Simulation summary

orthorhombic InAlGaN3 [No. 25], neutral In vacancy defect (Vac_In) (site 2 of 2), supercell of 24 atoms | GGA-PBE | net spin magnetisation per cell: 3 Bohr magnetons | largest atomic spin magnetic moment: 0.468 Bohr magnetons
TiW [P21/m] | PET-MAD-S 1.6 (machine-learned potential) | V/N: 16.2 Å3/atom
alpha-MoO3 [Pnma], sheet, 1 layer | PBE0@PBE | calculated minimum direct band gap: 4.826 eV; vs observed: MoO3 (orthorhombic alpha-MoO3, Pnma): smallest direct gap = 3.2 eV (nanostructure, diffuse reflectance spectroscopy)
SnPb2CGe2 [I-4m2], (100) surface, 8.3 Å film | GGA-PBEsol | vacuum work function: 4.41 eV
tetragonal AgFeAs(001) [No. 129], 12.2 Å thin film | GGA-PBE (remark: doubtful) | surface energy per unit area: 0.67 J/m²
monoclinic Ga3Al3AsP5 [No. 8] | revPBE+D3(BJ) | hole effective mass mh* harmonically averaged over directions: 0.269 m₀
orthorhombic HFeO2 [No. 31], substitutional Zn impurity at the Fe site (Zn_Fe), site fraction 1/8 | HSE | net spin magnetisation per cell: 8 Bohr magnetons | largest atomic spin magnetic moment: 1.884 Bohr magnetons
triclinic ordered In0.5Ga0.25Al0.25P [No. 1], biaxially strained by -2% in the ordered crystal's own (001) plane | AM05 | calculated width of the largest electronic gap close to EF: 1.328 eV | calculated ε(lowest unoccupied) − ε(highest occupied): 1.328 eV; vs observed: unstrained In0.5Ga0.25Al0.25P (alloy, F-43m): band gap = 2.25 eV (disordered alloy, at direct-indirect crossover composition)
orthorhombic BaSnGe2(001) [No. 63], 10.4 Å thin film | r²SCAN | N(EF): 0.156 states/eV per atom
trigonal ScInAlN3(11-20) [No. 156], 9.4 Å thin film | revPBE | calculated band gap: 0.45 eV
trigonal Cd5HgS5Se [No. 157] | rSCAN (remark: doubtful: it includes the strain energy of another functional's geometry) | ΔHf: -0.71 eV per atom
rhombohedral ordered Al0.5Ga0.5F3 [No. 148] | GGA-PBEsol (remark: doubtful: it includes the strain energy of another functional's geometry) | ΔHf: -3.14 eV per atom
monoclinic Mn2FeCo5 [No. 12] | GGA-PBEsol | calculated band gap: 0.00 eV
L10 NiPt(110) [No. 123], 9.5 Å thin film | vdW-DF-C09 | vacuum work function: 5.19 eV
cubic AlN(110) [No. 225], 7.2 Å thin film | SCAN | calculated minimum direct band gap: 1.071 eV; vs observed: AlN (F-43m): smallest direct gap = 5.93 eV (film, spectroscopic ellipsometry)
trigonal VW2NbS8 [No. 156], neutral S antisite on the W site (S_W) (site 2 of 2), supercell of 36 atoms | PBE+D3(BJ) | mean radial shift ⟨Δr⟩ of the defect's first neighbours (negative if inward): 0.058 Å | largest displacement of a host atom: 0.103 Å